DFT results

BaMgAg2V2O8 (space group P-3, #147), +2.25% [1-100] uniaxial strain, lateral dimensions fixed; hybrid DFT (HSE06) (remark: without LO-TO splitting); ω_max(Γ): 907 cm^-1
Ti2W (space group I4/mmm, #139), +3% isotropic strain within the (001) plane; hybrid DFT (HSE06) (remark: without LO-TO splitting); ω_max(Γ): 302 cm^-1
RbTlSe (space group R3m, #160); DFT (LDA) (remark: without LO-TO splitting); ω_max(Γ): 139 cm^-1
Y3Co2Ga (space group P4/mmm); DFT (r2SCAN) (remark: without LO-TO splitting); ω_max(Γ): 188 cm^-1
LiAgF2 (space group P6_3/mmc, #194); DFT (PBEsol) (remark: without LO-TO splitting); ω_max(Γ): 560 cm^-1
ordered Mg0.4Hg0.4Zn0.2S (space group R3m, #160), -0.75% isotropic strain within the (11-20) plane; DFT (PBEsol) (remark: without LO-TO splitting); ω_max(Γ): 388 cm^-1
ordered Cd0.5Zn0.5S0.75Se0.25 (space group Cmm2, #35), +1.2% [010] uniaxial strain; DFT (r2SCAN) (remark: without LO-TO splitting); ω_max(Γ): 293 cm^-1
MgS (space group P4_2/mnm, #136), +2% isotropic strain within the (110) plane; DFT (r2SCAN) (remark: without LO-TO splitting); ω_max(Γ): 359 cm^-1; vs experimental value: unstrained MgS (Fm-3m): highest zone-centre phonon 240 cm⁻¹ (infrared spectroscopy)